DFT results

| Compound | System | Functional | Result | lab value |
|---|---|---|---|---|
| CsCl-type ruthenium aluminide | - | BEEF-vdW | lattice constant a 3.010 Å | a = 2.992 Å (diffraction) |
| alpha-dibismuth trimolybdenum dodecaoxide | at the r2SCAN geometry | G0W0@r2SCAN, plus r2SCAN's shift by spin-orbit coupling | computed minimum direct band gap 4.01 eV | band gap = 2.88 eV |